Simulation summary

Hg1 Ho2 O4 (No. 12) was studied in r2SCAN, where its formation enthalpy equals -2.95 eV/atom.

Within r²SCAN (on a learned potential's structures, which DFT didn't relax again where its forces were small, with any size correction from that potential's own relaxations), tetragonal calcium tungstate is found to have an Em (H_i, 3D) of 0.531 eV.

The (0001) surface of Ge1 Ti2 (No. 194) was studied in r2SCAN, where its surface formation energy equals 1.81 J/m2.

Within r²SCAN+U, Nb18 O36 Os1 Ti5 (No. 143) is found to have a modulus of rigidity (G) of 76 GPa and a Young modulus of 197 GPa.

The (0001) surface of NaGdGa4 (P-6m2) was studied in r2SCAN (remark: on the Na side of (0001), N next to Na, H to Ga and Na), where its DFT-r2SCAN reaction barrier for NH3 dissociation from the adsorbed molecular precursor equals 1.02 eV, its r2SCAN NH3(g) dissociative chemisorption barrier equals 0.63 eV and its r2SCAN transition-state energy for NH3 dissociation equals 0.63 eV.

Within r²SCAN+D4, the (0001) surface of YInSe3 (R3m) (remark: may be polar) is found to have a surface formation energy of 0.23 J/m2.

Within r2SCAN, the (20-21) surface of Co3GaSn2 (P6/mmm) is found to have a surface formation energy of 1.18 J/m2.

Ag3AsSe4 (Pmn21) was studied in HSE06, where its HSE06 hole complexity factor equals 4.2, its minimum effective mass of holes over all directions at the HSE06 level equals 0.54 m₀, its largest principal hole effective mass (HSE06) equals 3.26 m₀, its minimum same-k energy spacing between the topmost valence band and the next near the valence band maximum in HSE06 equals 0.00 eV, its assured Nv*K* for holes (HSE06) equals 2.0 and its assured hole density-of-states effective mass (HSE06) equals 1.40 m₀.

Within r²SCAN+U, with HSE06's ε∞, spinel nickel germanate is found to have an ε(0) of 8.6.

Hf7 Zn6 (No. 139) was studied in r2SCAN, where its volume per atom equals 18.1 Å³ per atom.

Within r2SCAN, NbCoSn half-Heusler is found to have a net magnetic moment μ of 0.00 μB/atom.

Pd on the Bi site in alpha-bismuth niobate was studied in the study of a defect (r²SCAN, against HSE06's band edges), where its E_form (mid-gap Fermi level, growth conditions favoring the defect) equals 1.58 eV.

Cd2 P4 Si1 Sn1 (No. 82) was studied in r2SCAN, where its r2SCAN high-frequency relative permittivity equals 10.04.

The (100) surface of Mn1 O4 Sc2 (No. 227) was studied in r2SCAN, where its surface formation energy equals 1.29 J/m2.

Al6 Ba1 Pt1 (No. 44) was studied in r2SCAN, where its volume per atom equals 20.2 Å³ per atom.

Within r2SCAN, Sr2Ca2In2N (I41/amd) is found to have a bulk modulus B0 of 42 GPa.

Within r2SCAN, Al2 S5 Zn2 (No. 4) is found to have a calculated energy band gap of 3.72 eV.

Within r²SCAN+rVV10, Hf1 Sn1 Zn2 (No. 123) is found to have an elongation ratio of the Wulff shape of 1, an equilibrium morphology flatness of 1.02, a weighted surface energy of the Wulff shape of 1.333 J/m2, a formation energy E_f of 5 nm NPs of -0.064 eV/atom and an equilibrium crystal shape (ECS) sphericity Ψ of 0.94.

Within r²SCAN+U, the (10-11) surface of Ba1 Cd2 O8 V2 (No. 147) is found to have a surface formation energy of 0.36 J/m2.

Within r2SCAN, the (211) surface of Nb6 Sb1 Ta1 (No. 200) is found to have a vacuum work function of 3.84 eV.

zinc telluride (No. 181) was studied in DD-r²SCANH with spin-orbit coupling, where its calculated energy band gap equals 1.39 eV. In the lab, ZnTe (phase not stated) shows a band gap of 2.26 eV (300 K, direct; zincblende and wurtzite not distinguished).

The (110) surface of As2 Cs2 Ni1 (No. 63) (spin-unpolarized) was studied in r2SCAN, where its surface formation energy equals 0.21 J/m2.

Au1 O2 Sc1 (No. 194) was studied in a fit to the RPA's screening (on r²SCAN's bands), where its inverse range of the dielectric screening equals 1.39 Å⁻¹.

Within r²SCAN+rVV10, a neutral Cu vacancy in Ag2 Cu1 P1 Te4 (No. 82) is found to have a vacancy-induced Δμ_tot of 0.00 μB.

Within r2SCAN, the (112) surface of Ga1 Lu1 Pd1 (No. 62) is found to have a vacuum work function of 3.95 eV.

Bi1 Sb1 Te3 (No. 160) was studied in HSE06, where its calculated Eg (direct) equals 0.64 eV.

Within r2SCAN, the (10-1) surface of Cu1 Si2 Ti2 (No. 12) is found to have a surface formation energy of 2.05 J/m2.

As1 Bi1 Se3 (No. 160) was studied in r²SCAN+D4, where its crystal density equals 6.61 g/cc and its decomposition energy ΔEd (compound minus competing phases) equals 58 meV/atom.

Within HSE06, foordite (tin niobate) is found to have a calculated energy band gap of 2.50 eV. Experimentally, it has a band gap of 2.4 eV.

C3 N1 Ti4 (No. 166) (species: O2) was studied in r2SCAN, where its negative of the reaction energy for O2 uptake equals 8.27 eV per molecule and its relative mass taken up as O2 in the first step equals 2.6 %.

Be1 S4 Zn3 (No. 121) was studied in G0W0 from r²SCAN (with r²SCAN's spin-orbit coupling added), where its calculated minimum direct band gap (G0W0+SOC) equals 4.45 eV and its calculated energy difference between the lowest direct and fundamental quasiparticle gaps (G₀W₀ including spin–orbit coupling) equals 0.00 eV.

trinickel boride (No. 62) (spin-unpolarized) was studied in r2SCAN, where its formation enthalpy equals -0.24 eV/atom. Measurements on Ni3B (orthorhombic, Pnma) find a formation enthalpy of -88.9 kJ/mol (298 K).